DFT results

* ordered CsGe0.5Si0.5 (space group C2/c): r²SCAN enthalpy of formation -0.23 eV atom⁻¹
* copper gallium silicide (CuGaSi2) (space group I4/mmm): r²SCAN density 5.05 g/cc, ΔE vs. competing phases 227 meV/atom, crystal binding energy relative to isolated atoms 3.85 eV atom⁻¹, N(E_F) 0.30 per eV per atom
* orthorhombic calcium metaplumbate: r²SCAN G-modulus 58 GPa, elastic modulus (E) 151 GPa
* Fe2MoO4 (molybdenum ferrite) (space group C2/m), start: HSE06: spin-polarised G0W0@HSE06 (with PBEsol+U's spin-orbit coupling added) QP band gap E_g (G0W0/HSE06, with SOC) 1.69 eV, exchange splitting of the conduction band minimum from G0W0 on top of HSE06 including spin-orbit coupling 1.09 eV, energy of the lowest unoccupied d state above the CBM (G0W0 on HSE06, with SOC) 0.00 eV
* AgGaSnO2 (space group P-3): r²SCAN+rVV10 density 7.42 g/cc, ΔE vs. competing phases 90 meV/atom, crystal binding energy relative to isolated atoms 4.35 eV atom⁻¹, N(E_F) 0.11 per eV per atom
* F6PtSTi (space group C2221): r²SCAN+U+rVV10 density 5.33 g/cc, ΔE vs. competing phases 18 meV/atom
* BiMoSbSe5 (space group P1): r²SCAN+rVV10 density 6.55 g/cc, ΔE vs. competing phases 54 meV/atom, crystal binding energy relative to isolated atoms 3.56 eV atom⁻¹
* beryllium tungsten molybdenum nitride (Be3WMo2N6) (space group P3m1): r²SCAN enthalpy of formation -0.91 eV atom⁻¹
* Sc2Ta3Ir5 intermetallic (space group P21/m): r²SCAN enthalpy of formation -0.82 eV atom⁻¹
* Be2SiO4 (space group I-4): r²SCAN density 3.07 g/cc, ΔE vs. competing phases 109 meV/atom, crystal binding energy relative to isolated atoms 6.28 eV atom⁻¹ [measured: Be2SiO4 (phenakite, R-3): density 2.98 g/cm³ (measured specific gravity)]
* scandium molybdenum nitride (Sc3MoN5) (space group R-3m): r²SCAN density 4.63 g/cc, ΔE vs. competing phases 96 meV/atom, crystal binding energy relative to isolated atoms 6.14 eV atom⁻¹
* Bi2SiSe5 (space group R-3m): r²SCAN+rVV10 theoretical VBM–CBM gap 0.00 eV
* BaNaO14OsTi5 (space group R3m): r²SCAN+U enthalpy of formation -2.86 eV atom⁻¹
* rhodium niobium oxide (RhNbO4) (space group P21): HSE06 theoretical minimum direct band gap 2.31 eV, theoretical band-gap energy (incl. SOC) 2.15 eV
* SiB4 (tetraboron silicide) (space group Cmc21): r²SCAN+rVV10 density 2.52 g/cc, crystal binding energy relative to isolated atoms 5.88 eV atom⁻¹ [measured: SiB4 (R-3m): density 2400 kg/m³, or 2.4 g/cm³]
* Fe2In3GaO9 (space group Cmcm): r²SCAN+U density 6.33 g/cc, ΔE vs. competing phases 9 meV/atom
* Cr3C2 (trichromium dicarbide) (space group Pnma): r²SCAN incompressibility 233 GPa [measured: bulk modulus 292 GPa (powder, synchrotron XRD in a diamond anvil cell to 44.5 GPa)]
* NiPtS2 (space group P42/mmc): r²SCAN+rVV10 enthalpy of formation -0.42 eV atom⁻¹
* cesium titanium selenide (Cs2TiSe3) (space group Cmcm): r²SCAN G-modulus 10 GPa, elastic modulus (E) 27 GPa
* bismuth iridium oxide (Bi2IrO7) (space group C2/c): r²SCAN+rVV10 V/N 12.4 A^3/atom
* Bi2Hf2Si3 (space group I4/mmm): r²SCAN+rVV10 enthalpy of formation -0.15 eV atom⁻¹
* HfF (space group Pm-3m): r²SCAN (remark: the magnetic order is undecided) maximum on-site magnetic moment 0.04 Bohr magnetons, spontaneous magnetization 0.05 T, modulus of the electron spin polarization P(E_F) 57 %
* AlAsIn2P2 (space group Cmc21): r²SCAN+rVV10 enthalpy of formation -0.45 eV atom⁻¹
* YSbSe4 (space group Pmn21): PET-MAD, harmonic, on a structure that the potential relaxed and DFT didn't lowest Γ-point optical phonon frequency from a machine-learned potential (negative if imaginary) 26 1/cm, highest Γ-point phonon frequency without LO-TO splitting (machine-learning potential) 278 1/cm, minimum phonon frequency over cell-doubling q-points with a machine-learned interatomic potential (negative values denote imaginary frequencies) 17 1/cm, most negative phonon frequency (MLIP, 0 if no imaginary modes) 0 1/cm, MLIP maximum phonon frequency 284 1/cm, average vibrational frequency calculated with a machine-learned force field 124 1/cm
* technetium manganese carbide (Tc3Mn2C) (space group P4132): r²SCAN V/N 12.5 A^3/atom
* Ti4Cr2AlSn intermetallic (space group P-4m2), element: Al, hole: whole: r²SCAN, with a whole hole (remark: may be 1 to 2 eV off in a magnet with no gap) first inflection point of the Al K-edge with a full core hole 1559.4 eV, energy of the first absorption maximum at the aluminum K edge in the full-core-hole (FCH) approximation 1565.6 eV, position of the aluminum K-edge absorption maximum in the full core-hole (FCH) approximation 1565.6 eV
* calcium cobalt palladium silicide (Ca6CoPd8Si3) (space group C2/m): PBEsol theoretical VBM–CBM gap 0.00 eV
* MnRhZrO5 (space group P21/c): r²SCAN+U maximum on-site magnetic moment 3.49 Bohr magnetons, spontaneous magnetization 0.00 T, energy of the lowest non-ferromagnetic order relative to the ferromagnetic state -1 meV per magnetic atom
* copper iron scandium oxide (CuFeSc2O5) (space group P-6m2): r²SCAN+U+rVV10 G-modulus 52 GPa, elastic modulus (E) 142 GPa
* MnAlBO5 (space group P21/c): r²SCAN+U density 4.16 g/cc, ΔE vs. competing phases 8 meV/atom
* YAl3Se6 (space group P1): r²SCAN+rVV10 V/N 26.2 A^3/atom
* InO3Sb (space group R3m): r²SCAN+rVV10 density 6.09 g/cc, ΔE vs. competing phases 86 meV/atom, crystal binding energy relative to isolated atoms 4.39 eV atom⁻¹